Sn3S4Se2 (P3m1), +2.4% biaxial strain in the (0001) plane by PBE+D3(BJ) => cell parameter a 3.810 Å, c-axis lattice parameter 17.13 Å, crystal density 4.954 g/cm³, average distance from each atom to its closest neighbor 2.644 Å, shortest S nearest-neighbour distance 2.618 Å, longest S bond length in the first coordination shell 2.629 Å
Al₃Ta₃N₈ (aluminum tantalum nitride) (P6̄, #174), at 15 GPa by DFT (LDA) (remark: doubtful) => hole eff. mass (directional harmonic avg.) 1.456 m_0
TaTi₂C₂Si (P6̄m2, #187) by DFT-PBE => atomic volume 12.3 Å³ per atom
Re₃Ga intermetallic (Cmcm, #63), at 6 GPa by DFT-r2SCAN => atomic volume 14.5 Å³ per atom
Tl₄Ga₄SSe₇ (P3m1, #156) by r2SCAN+D3(BJ) => atomic volume 27.1 Å³ per atom
HgBa₂CuO₄ (mercury barium copper oxide) (P4/mmm, #123), +1.5% strain along [100], no Poisson relaxation by DFT-PBEsol (remark: doubtful) => σ (uniaxial, tension positive) 1.978 GPa
Tm₃Ni₂Zn intermetallic (Fd3̄m, #227) by DFT-PBE => formation energy from the elements -0.33 eV atom⁻¹
GeSi₁₁ (Pmm2, #25) by MACE-MPA-0 (machine-learned potential) => formation energy from the elements 0.00 eV atom⁻¹
NiCu₃ intermetallic (Cmmm, #65), +2.4% equibiaxial strain in (100) by DFT-PBE => calculated bandgap energy 0.00 eV; vs measured: unstrained Cu0.75Ni0.25 (alloy, Fm-3m): band gap 0 eV (metallic, no gap)
Fe₄CoNi₃ intermetallic (P4mm, #99), +2.4% equibiaxial strain in (100) by DFT-PBEsol => c-axis lattice parameter 14.85 Å, crystal density 8.541 g/cm³, average distance from each atom to its closest neighbor 2.405 Å, shortest Fe nearest-neighbour distance 2.405 Å, longest Fe bond length in the first coordination shell 2.622 Å, lattice strain Δd/d0 of the (100) planes -1.291 %
InGa₃PAs₃ (Pmm2, #25), uniaxially strained by +3% along [010] by HSE03 => calculated Eg^dir 0.643 eV
Pb₂SnTiS₆ (lead tin titanium sulfide) (Fm3̄m, #225) by PET-MAD-S 1.6 (machine-learned potential) (remark: doubtful: it includes the strain energy of another functional's geometry) => formation energy from the elements -0.58 eV atom⁻¹
CoNiAl₄ intermetallic (R3̄m, #166) by DFT-PBE => near-Fermi-level density of states (DOS, window half-width ≈ 0.2 eV) 0.537 states/eV per atom
TaCu intermetallic (P4/nmm, #129) by DFT-r2SCAN (remark: doubtful: it includes the strain energy of another functional's geometry) => formation energy from the elements 0.16 eV atom⁻¹
ZrSiO₄ (P4̄2₁m, #113) by DFT-PBE (remark: without LO-TO splitting) => highest Γ-point phonon frequency 831 cm-1; vs measured: ZrSiO4 (zircon, tetragonal, I41/amd): highest zone-centre phonon 1008 cm⁻¹ (Raman spectroscopy)
SnGe3 (P-4m2) by revPBE => formation energy from the elements 0.04 eV atom⁻¹
SnPt₂Se₆ (tin platinum selenide), two-dimensional structure by DFT-r2SCAN => ionization potential (IP) 5.75 eV
Si2GeO6 (C2), -2% biaxial strain in the (001) plane by DFT-PBEsol => longest Ge bond length in the first coordination shell 1.760 Å, lattice strain Δd/d0 of the (001) planes 0.761 %
WNi intermetallic (P4/mmm, #123), -1.6% equibiaxial strain in (001) by DFT-r2SCAN => cell parameter a 2.611 Å, c-axis lattice parameter 3.808 Å, crystal density 15.51 g/cm³, average distance from each atom to its closest neighbor 2.611 Å, shortest Ni nearest-neighbour distance 2.611 Å, longest Ni bond length in the first coordination shell 2.652 Å
anatase-type ZrO₂ (I4₁/amd, #141), -3% equibiaxial strain in (110) by DFT-HSE06 => calculated Eg^dir 5.601 eV; vs measured: unstrained ZrO2 (monoclinic, P21/c): smallest direct gap 5.3 eV (electron energy loss spectroscopy)
In2GaAlN4 (I-42m) by DFT-PBE => atomic volume 13.5 Å³ per atom
ordered AlP₀.₅Sb₀.₅ (R3m, #160), uniaxially strained by -2% along [0001] by GLLB-SC => hole eff. mass (directional harmonic avg.) 0.258 m_0
ordered In₀.₂Sc₀.₈N (I4/m, #87) by DFT-r2SCAN => calculated Eg^dir 1.837 eV
TaGe₂Sb (R3m, #160), +3% equibiaxial strain in (0001) by DFT-PBEsol => near-Fermi-level density of states (DOS, window half-width ≈ 0.2 eV) 0.516 states/eV per atom, mean carrier speed at the Fermi energy 3.591 10⁵ m/s, elastic strain energy 13.51 meV per atom, mean in-plane normal stress in the tension-positive convention 3.565 GPa
YBiO2Te (I4mm) by MACE-MPA-0 (machine-learned potential) (remark: without LO-TO splitting) => highest Γ-point phonon frequency 423 cm-1
InGaS2, sheet, -0.5% biaxial strain in its plane by MACE-MPA-0 (machine-learned potential) => lowest optical phonon frequency at Γ (imaginary shown as negative) 59.31 cm-1
Ru₁₁Co intermetallic (Pmm2, #25) by rVV10 => atomic volume 13.9 Å³ per atom
PbNbO₃ (lead niobium oxide) (I4/m, #87) by SevenNet-l3i5 (machine-learned potential) (remark: doubtful: it relaxed to a cell whose proportions differ from the given one's by over 8%) => formation energy from the elements -1.89 eV atom⁻¹
Ru5Si3 (Pbam), +2.4% uniaxial strain along [001] by DFT (LDA) => cell parameter a 5.132 Å, cell parameter along the b axis 9.667 Å, c-axis lattice parameter 4.091 Å, crystal density 9.648 g/cm³, average distance from each atom to its closest neighbor 2.414 Å, shortest Si nearest-neighbour distance 2.348 Å
double perovskite Ba₂YNbO₆ by rev-vdW-DF2 => calculated Eg^dir 2.907 eV; vs measured: band gap 3.8 eV (powder, diffuse reflectance)
Sr2TiZrO6 (I4/m) by DFT-PBEsol => lowest optical phonon frequency at Γ (imaginary shown as negative) -32.01 cm-1, direction-averaged optical dielectric constant 5.384, n∞ (orientational average) 2.320, Δn (ne − no) 0.019
LaYAl₂O₆ (lanthanum yttrium aluminum oxide) (P3̄m1, #164) by MACE-MPA-0 (machine-learned potential) => elastic stiffness c44 114.7 GPa